According to SCAN+rVV10, AgSc₅Se₈ (F4̄3m) has an electron band mass of 0.63 m₀.
At the HSE06 level, SnSc₂N (R3̄m) shows an electronic density of states near the Fermi level (within about 0.2 eV) of 0.234 states/eV per atom and an average electron speed at the Fermi level of 6.681 10⁵ m/s.
At the r2SCAN+rVV10 level, WZrS₂Te₂ (P3m1) shows a V/N of 23.9 Å³ per atom.
At the mTASK level, ordered Ga₀.₅Al₀.₅N (Cm) (under uniaxial strain of +2.25% in the [100] direction) shows a calculated min. direct gap of 4.085 eV.
At the PET-OMAD-S+D3(BJ) (machine-learned potential) level, Al₂Mg₂S₂Se₃ (P3̄m1) shows a V/N of 20.9 Å³ per atom.
According to PBEsol, Be₂Ca₃BaN₄ (Amm2) has a V/N of 15.7 Å³ per atom.
According to SCAN+rVV10, RbAlSiO4 (I-4) has an E_f of -3.10 eV/atom.
According to WC, ordered W₀.₅Mo₀.₅Co (Cmmm) has an electronic density of states near the Fermi level (within about 0.2 eV) of 0.648 states/eV per atom.
According to GFN1-xTB (tight binding), rock-salt InP (Fm-3m) (-2.25% uniaxial strain along [111], other dimensions held) has a lowest zone-center optical phonon frequency (negative if imaginary) of 247.8 cm⁻¹.
According to LDA, ZnNiPdLa (R3m) has a V/N of 18.1 Å³ per atom.
At the rVV10 level, ordered HfSe₀.₅S₁.₅ (P3̄m1) shows a lattice thermal conductivity at 300 K, averaged over x, y and z of 6.957 W/(m K), a basal-plane (⊥ c) lattice thermal conductivity at T = 300 K of 9.105 W/(m K), a phonon thermal conductivity along the c-axis at 300 K of 2.662 W/(m K) and a lattice thermal conductivity (κ_xx + κ_yy + κ_zz)/3 at 300 K with one isotope per element of 6.991 W/(m K).
According to PET-OMat-S (machine-learned potential), In₃Y₂La (P4/mmm) (remark: without LO-TO splitting) has a highest-frequency Γ mode without LO–TO splitting of 141 cm⁻¹.
According to LDA, GaSH (P6̄m2) has an electronic density of states near the Fermi level (within about 0.2 eV) of 0.301 states/eV per atom and an average electron speed at the Fermi level of 7.273 10⁵ m/s.
According to HSE06, TiLuNO₂ (I2₁2₁2₁) has a calculated VBM–CBM gap of 2.49 eV.
At the PET-OMat-S (machine-learned potential) level, AcSCl (F-43m) (+1% biaxial strain in the (111) plane) shows an energy difference ΔE with respect to the unstrained lattice of 1.185 meV/atom and a mean in-plane stress (negative in compression) of 0.637 GPa.
According to r2SCAN, ordered Mg₀.₆Zn₀.₄O (I4/mmm) (+1.8% shear, axes [001] and [100]) has a calculated min. direct gap of 3.853 eV.
At the r2SCAN level, NiCuNbMg (F4̄3m) shows a λ_e-ph of 0.294 and an electron MFP at 300 K of 5.531 nm.
At the HSE06 level, CoRhF6 (R-3) shows a largest single-site spin moment (m_max) of 2.752 μB.
At the PET-OMat-S (machine-learned potential) level, Sn₂InCu₆Rh₃ (C2/m) shows a lowest zone-center optical phonon frequency (negative if imaginary) of 61.82 cm⁻¹.
At the r2SCAN level, ZnPb₄Se₂Te₃ (R3m) shows a calculated VBM–CBM gap of 0.78 eV.
According to r2SCAN+D3(BJ), NbO₂At (Cmcm) has a V/N of 19.8 Å³ per atom.
According to rVV10, Sc₂Se₃ (scandium(III) selenide) (Pnma) (remark: doubtful: the gap is so narrow that the bands may be inverted) has a m_h* (harmonic average over directions) of 0.554 m₀.
According to AM05, NiTaSi (F4̄3m) (remark: without LO-TO splitting) has a highest-frequency Γ mode without LO–TO splitting of 320 cm⁻¹.
According to vdW-DF3-opt2, wurtzite cadmium oxide (relaxed from Cmc2_1) has a V/N of 16.6 Å³ per atom. Experimentally, CdO (Fm-3m) has a volume of 12.94 Å³/atom (diffraction).
At the PBEsol level, Pt₂PbSrBa₂O₆ (Cm) ((010)-plane biaxial strain: -0.8%) (remark: without LO-TO splitting) shows a highest-frequency Γ mode without LO–TO splitting of 598 cm⁻¹.
At the HSE06 level, Ag₃AsSe₄ (P4̄3m) shows a bulk modulus K of 44 GPa.
At the PBEsol level, GaMo₃C₂ (P6₃/mmc) shows an electronic density of states near the Fermi level (within about 0.4 eV) of 0.658 states/eV per atom, a shear modulus (VRH average) of 115.1 GPa, a Young's modulus (Voigt–Reuss–Hill average) of 297.4 GPa, an elastic stiffness coefficient c11 of 390.3 GPa, an elastic stiffness coefficient c12 of 170.7 GPa and an elastic stiffness coefficient c13 of 166.6 GPa.
According to r2SCAN+SOC, PbPtMg₂Sr (I4mm) has an electronic density of states near the Fermi level (within about 0.2 eV) of 0.550 states/eV per atom.
According to HSEsol, Ga₃Pt₂Y (P6/mmm) has an electronic density of states near the Fermi level (within about 0.2 eV) of 0.290 states/eV per atom.
At the r2SCAN-L level, GaBAsSb (Cc) shows a m_h* (harmonic average over directions) of 0.145 m₀.
At the PBEsol level, YLiS₂ (I4₁/amd) shows a V/N of 19.8 Å³ per atom.
According to DD-r2SCANH, HfAg₃KSe₄ (P4̄3m) has a calculated min. direct gap of 3.496 eV.